CaMn2SnO6 (Amm2) by PBE+U => average volume per atom 12 Å³ per atom
ordered Cd0.5Zn0.5SnO3 (R3) by SevenNet-0 (machine-learned potential) => average volume per atom 13 Å³ per atom
CuSnO2, free-standing 2D crystal by DFT (PBE) => WF 4.9 eV
TaMo2CN2 (P-6m2) by PET-OMAD-S (machine-learned potential) => average volume per atom 10 Å³ per atom
Cr3Si4As2 (C222) by PET-OMat-S (machine-learned potential) => average volume per atom 13 Å³ per atom
TiSiC2 (Cm), ε_biax = -0.8% in the (001) plane by DFT (PBE) => longest C bond length in the first coordination shell 2.069 Å, strain component in the direction normal to (001) 0.612 %
AlB2-type tungsten diboride by BLYP => average volume per atom 9 Å³ per atom; vs experimental value: volume = 8.03 Å³/atom (diffraction)
YCrAsS (P4/nmm) by DFT (PBEsol) => DOS near E_F (about ±0.2 eV) 0.259 states/eV per atom, largest single-site spin moment (m_max) 2.662 μB
Ru2Ge3 (P-4c2), +1.5% biaxial strain in the (001) plane, other dimensions held by DFT-LDA => E(ε) − E(0) 9.087 meV atom⁻¹, half-trace of the in-plane stress tensor (compression negative) 6.591 GPa
YIn2AlN4 (I4/mmm), at 4 GPa by DFT (r2SCAN) => average volume per atom 12 Å³ per atom
Sb2SeTe2, sheet, +1% biaxial strain in its plane by DFT (PBE) => lowest zone-center optical phonon frequency (negative if imaginary) 45.08 cm^-1
LaYO3 (P-3m1), +3.6% biaxial strain in the (0001) plane, other dimensions held by DFT-LDA => total (electronic + ionic) dielectric constant 40; vs experimental value: LaYO3 (Pnma): static permittivity = 29 (film, La2O3 and Y2O3 combined 1:1)
KCr3Mn4O12 (Im-3) by PBE+U => largest single-site spin moment (m_max) 3.680 μB
ordered PbS0.5Se0.5, free-standing 2D crystal, strained +1% along both in-plane axes by HSE06@PBE => CBM depth below vacuum 2.8 eV
NbMoSe2S2 (P3m1), P3m1 chemical order, 20% hetero-pairs by PET-OMAD-S (machine-learned potential) (remark: doubtful: it includes the strain energy of another functional's geometry) => formation energy -0.9 eV per atom
AlBN2 (P-6m2), pressurized to 0.5 GPa by PBE+D3(BJ) (remark: doubtful) => c 6.720 Å
ordered CuIn0.25Ga0.75O2 (P-3m1) by DFT (PBEsol) => average volume per atom 12 Å³ per atom
wurtzite zinc selenide (P6_3mc) by DFT (PBEsol) => calculated minimum direct energy gap 1.218 eV; vs experimental value: band gap = 2.8 eV (wurtzite)
GdGa2AlO6 (R3), ε = +1.5% along [0001], all other strain components zero by DFT (PBEsol) => largest single-site spin moment (m_max) 6.780 μB, E(ε) − E(0) 1.622 meV atom⁻¹, uniaxial stress σ (positive in tension) 3.807 GPa
Co2Ni3Cu3 (P4mm), ε_biax = +1% in the (110) plane by DFT (PBEsol) (remark: doubtful) => total magnetic moment per atom 0.6 μB/atom
CuAgIn5Sn (P4mm) by DFT-LDA (remark: doubtful) => DOS near E_F (about ±0.2 eV) 0.361 states/eV per atom
YRe2SiC (Cmcm), at 4 GPa by optB86b-vdW => DOS near E_F (about ±0.2 eV) 0.437 states/eV per atom
boron arsenide (P6_3/mmc) by DFT (r2SCAN) => calculated energy band gap 0.0 eV; vs experimental value: BAs (zincblende, F-43m): band gap = 1.83 eV (single crystal, UV-Vis transmission)
ordered Si0.5Ge0.5 (P1), pressurized to 5 GPa by SevenNet-0 (machine-learned potential) (remark: doubtful; without LO-TO splitting) => ω_max(Γ) 388 cm^-1; vs experimental value: Si0.5Ge0.5 (diamond-type random alloy, Fd-3m): highest zone-centre phonon = 490 cm⁻¹ (film, 300 K, Raman scattering)